First-principles data

[rVV10] GaSF (space group R3m) (remark: without LO-TO splitting): maximum zone-center phonon frequency (no LO-TO splitting) = 594 cm⁻¹
[DFT (r2SCAN)] ordered Cd0.8Zn0.2Te (space group I-4m2) (remark: without LO-TO splitting): maximum zone-center phonon frequency (no LO-TO splitting) = 175 cm⁻¹
[MACE-MPA-0 (machine-learned potential)] AgCuGa2O4 (space group P-6m2), external pressure of 1.5 GPa (remark: without LO-TO splitting): maximum zone-center phonon frequency (no LO-TO splitting) = 669 cm⁻¹
[PET-MAD-S 1.6 (machine-learned potential)] BaCu2Al (space group R-3m), +0.75% [0001] uniaxial strain (remark: without LO-TO splitting): maximum zone-center phonon frequency (no LO-TO splitting) = 305 cm⁻¹
[DFT-PBEsol] Fe2Si (diiron silicide) (space group P-3m1) (remark: without LO-TO splitting): maximum zone-center phonon frequency (no LO-TO splitting) = 373 cm⁻¹
[hybrid DFT (HSE06)] SrPb5S6 (space group C2/m), external pressure of 1.5 GPa (remark: without LO-TO splitting): maximum zone-center phonon frequency (no LO-TO splitting) = 246 cm⁻¹
[PET-OMat-S (machine-learned potential)] Y2NiZnSi2 (space group Pmm2), external pressure of 10 GPa (remark: without LO-TO splitting): maximum zone-center phonon frequency (no LO-TO splitting) = 391 cm⁻¹
[DFT-PBEsol] MgZn2O3 (space group P-4m2) (remark: without LO-TO splitting): maximum zone-center phonon frequency (no LO-TO splitting) = 616 cm⁻¹
[MACE-MPA-0 (machine-learned potential)] MgSc3O (space group Pm-3m) (remark: without LO-TO splitting): maximum zone-center phonon frequency (no LO-TO splitting) = 353 cm⁻¹
[DFT-PBEsol] WRu5Al4 (space group P4/mmm) (remark: without LO-TO splitting): maximum zone-center phonon frequency (no LO-TO splitting) = 347 cm⁻¹
[PBEsol+D3(BJ)] antifluorite Li2Te (space group Fm-3m), -1.5% biaxial strain in the (001) plane (remark: without LO-TO splitting): maximum zone-center phonon frequency (no LO-TO splitting) = 348 cm⁻¹
[DFT-PBEsol] wolframite-type ScNbO4 (space group P2/c), +2% biaxial strain in the (001) plane (remark: without LO-TO splitting): maximum zone-center phonon frequency (no LO-TO splitting) = 787 cm⁻¹
[rVV10] ordered HfS0.5Se1.5 (space group C2/m) (remark: without LO-TO splitting): maximum zone-center phonon frequency (no LO-TO splitting) = 281 cm⁻¹
[DFT (r2SCAN)] SrTiO3 (STO) (space group R-3) (remark: without LO-TO splitting): maximum zone-center phonon frequency (no LO-TO splitting) = 701 cm⁻¹; vs experiment: SrTiO3 (cubic perovskite, Pm-3m): highest zone-centre phonon 544 cm⁻¹ (single crystal, 300 K, infrared ellipsometry)
[DFT-PBEsol] beta-molybdenum monoboride (space group Cmcm), (010) biaxial strain, ε∥ = +1%, ε⊥ = 0 (remark: without LO-TO splitting): maximum zone-center phonon frequency (no LO-TO splitting) = 669 cm⁻¹
[r2SCAN+D3(BJ)] LiCuHfBr6 (space group R3), [1-100]–[0001] shear strain: +1.5% (remark: without LO-TO splitting): maximum zone-center phonon frequency (no LO-TO splitting) = 253 cm⁻¹
[DFT (r2SCAN)] Mg2GaBiO6 (space group R3) (remark: without LO-TO splitting): maximum zone-center phonon frequency (no LO-TO splitting) = 640 cm⁻¹
[DFT (r2SCAN)] B2NP (space group P-4m2), (001)-plane biaxial strain: -1% (remark: without LO-TO splitting): maximum zone-center phonon frequency (no LO-TO splitting) = 934 cm⁻¹
[rVV10] ZnN6 (space group P21/c), +1.5% [010] uniaxial strain, lateral dimensions fixed (remark: without LO-TO splitting): maximum zone-center phonon frequency (no LO-TO splitting) = 2175 cm⁻¹
[DFT-PBEsol] MnSnF6 (space group P-1) (remark: not the ground state; without LO-TO splitting): maximum zone-center phonon frequency (no LO-TO splitting) = 540 cm⁻¹
[hybrid DFT (HSE06)] ordered Cu2HgSi0.5Ge0.5S4 (space group Pm) (remark: without LO-TO splitting): maximum zone-center phonon frequency (no LO-TO splitting) = 516 cm⁻¹
[DFT (r2SCAN)] Ca3NbO4 (space group P2/c) (remark: without LO-TO splitting): maximum zone-center phonon frequency (no LO-TO splitting) = 498 cm⁻¹
[MACE-MPA-0 (machine-learned potential)] MnCo (space group Pm-3m), +1.2% biaxial strain in the (110) plane (remark: without LO-TO splitting): maximum zone-center phonon frequency (no LO-TO splitting) = 215 cm⁻¹
[hybrid DFT (HSE06)] ordered Ge0.5Si2.5C (space group Amm2), external pressure of 3 GPa (remark: without LO-TO splitting): maximum zone-center phonon frequency (no LO-TO splitting) = 668 cm⁻¹